First-principles data

formula, symmetry, case, functional, result, experiment
IrTiP, "F-43m, no. 216", -, r²SCAN, "electronic permittivity 15.80; lowest optical vibration at Γ 253 cm⁻¹; highest vibration at Γ, with the longitudinal shift 317 cm⁻¹", -
SnZnK₇Rb, "P3m1, no. 156", -, r²SCAN, logarithmic mean energy of the phonons that couple in r2SCAN 6.1 meV; product of λ and the phonons' mean square energy in r2SCAN 9 meV², -
IrYP, "I4₁md, no. 109", -, r²SCAN, density 9.26 g/cm³; cohesive energy 6.22 eV/atom; states at Fermi level 0.45 per eV per atom, -
TiIn₂F₆, "Fm-3m, no. 225", -, G0W0 from r2SCAN (with r2SCAN's spin-orbit coupling added), calculated least direct gap by G0W0 with spin-orbit coupling 5.80 eV; calculated excess of the least direct gap over the band gap by G0W0 with spin-orbit coupling 0.12 eV, -
V₂Tl₂Cs₂O₇, "P-3m1, no. 164", -, r²SCAN, calculated band gap 2.9 eV, -
Sn₄LiKTe₅, "I-4, no. 82", -, GGA-PBE, volume 33 Å³/atom, -
YC₂, "C2/m, no. 12", -, r²SCAN, formation energy -0.4 eV/atom, YC2 (I4/mmm): formation enthalpy -26 kcal/mol (298.15 K)
KYO2, P63/mmc, -, HSE, formation energy -2.8 eV/atom, -
LuOF, P21/c, temperature: 300, "Boltzmann equation in PET-MAD, on a structure that the potential relaxed and DFT didn't", share of the lattice thermal conductivity that is tunnelling between modes at 300 K by the Boltzmann equation in a learned potential 4 %; share of the heat-carrying phonons' scattering that is by four-phonon collisions at 300 K by the Boltzmann equation in a learned potential 5 %; free path beyond which half of the heat is carried at 300 K by the Boltzmann equation in a learned potential 24.7 nm, -
NbTiNdO₆, "P2₁/c, no. 14", -, r²SCAN, density 5.71 g/cm³; energy above competing phases 17 meV/atom, -
TmAg2AsSe4, P2, -, r²SCAN, density 6.73 g/cm³; energy above competing phases 52 meV/atom, -
Na₄CO₄, "I-42m, no. 121", -, r²SCAN, electron effective mass 0.49 m_e, -
Bi₂GeTe₄, "R-3m, no. 166", -, r2SCAN+rVV10, "lowest optical vibration at Γ 30 cm⁻¹; highest vibration at Γ, with the longitudinal shift 155 cm⁻¹; mean frequency of the polar vibrations 31 cm⁻¹", -
In₂Se₃, "R3m, no. 160", -, r2SCAN+rVV10, volume 27 Å³/atom, volume 27.25 Å³/atom (diffraction)
Mo₂InTl₃O₈, "P1, no. 1", -, r2SCAN+rVV10, calculated band gap 2.4 eV, -
2H-PbI₂, -, "temperature: 300, bands: hse06, carriers: electrons, doping: 19", "strained cells' levels (r2SCAN, without spin-orbit coupling)", electrons' deformation potential 2.9 eV, -